Simulation summary

* RuIrTe4 (No. 14): r2SCAN+rVV10 theoretical E_gap 0.00 eV
* Sr7BeTa32O88 (No. 5), non-spin-polarized: DFT (r2SCAN) theoretical E_gap 4.02 eV
* HoPaO4 (No. 166): hybrid DFT (HSE06) (remark: 4f levels left out) theoretical E_gap 4.93 eV
* huebnerite MnWO4: hybrid DFT (HSE06) theoretical E_gap 3.17 eV
* Ru(N2)2(CN)2 (Fmm2): hybrid DFT (HSE06) theoretical E_gap 3.41 eV
* Ti8Sn15MoO48 (No. 35): hybrid DFT (HSE06) theoretical E_gap 1.63 eV
* ordered Sb2Se2.25S0.75 (No. 2): G0W0 with spin-orbit coupling theoretical E_gap 1.47 eV
* SnSb2I2 (No. 164): hybrid DFT (HSE06) theoretical E_gap 0.85 eV
* La2InO2 (No. 139): hybrid DFT (HSE06) theoretical E_gap 0.14 eV
* Ba3Y2MoO9 (No. 71): hybrid DFT (HSE06) theoretical E_gap 2.76 eV
* HgIr2Se4 (No. 11): hybrid DFT (HSE06) theoretical E_gap 0.81 eV
* CsZr2I5 (P-1): hybrid DFT (HSE06) theoretical E_gap 0.82 eV
* Y2Be2O5 (No. 15): hybrid DFT (HSE06) theoretical E_gap 5.99 eV
* MnFeCr10N12 (P4mm): hybrid DFT (HSE06) theoretical E_gap 0.00 eV
* β-AlH3: hybrid DFT (HSE06) theoretical E_gap 4.31 eV; vs lab value: AlH3 (R-3c): optical gap = 3.72 eV (powder, UV-vis diffuse reflectance absorption edge)
* β-Ca2SiO4 (No. 14): hybrid DFT (HSE06) theoretical E_gap 6.65 eV
* LaGeSe3 (No. 14): r2SCAN+D4 theoretical E_gap 0.56 eV
* YCo (No. 62): DFT (r2SCAN) theoretical E_gap 0.00 eV
* K3Al12O4N10 (I-42m): hybrid DFT (HSE06) theoretical E_gap 0.00 eV
* Zr3GeO8 (No. 42): hybrid DFT (HSE06) theoretical E_gap 5.35 eV
* ZnO2 (No. 205): hybrid DFT (HSE06) theoretical E_gap 4.52 eV; vs lab value: ZnO2 (Pa-3): band gap = 4.6 eV (nanostructure, optical absorption)
* K4Sc14S21 (No. 12): DFT-PBEsol theoretical E_gap 0.00 eV
* RbAgCuVTe4 (Ama2), start: r²SCAN: GW (G0W0 from r2SCAN) theoretical E_gap 1.22 eV
* Ca7La16BeSn8O48 (No. 1): hybrid DFT (HSE06) theoretical E_gap 5.74 eV
* Ba4Ta2Se9 (No. 15): DFT (r2SCAN) theoretical E_gap 1.26 eV
* perovskite CeFeO3: r2SCAN+U theoretical E_gap 0.47 eV
* Sr16Ca7TiGeW7O48 (No. 1): r2SCANh theoretical E_gap 3.89 eV
* Ba2LuH3O2 (Cccm): DD-RSH-CAM with spin-orbit coupling theoretical E_gap 5.01 eV
* LaAg2GaSe4 (No. 23): hybrid DFT (HSE06) theoretical E_gap 0.75 eV
* Cs8(SH)4(SeH)3F (No. 6): hybrid DFT (HSE06) theoretical E_gap 4.35 eV
* CaY2O4 (No. 227): r2SCANh theoretical E_gap 5.66 eV
* CaIn2SnN4 (No. 31): DD-r2SCANH with spin-orbit coupling theoretical E_gap 1.78 eV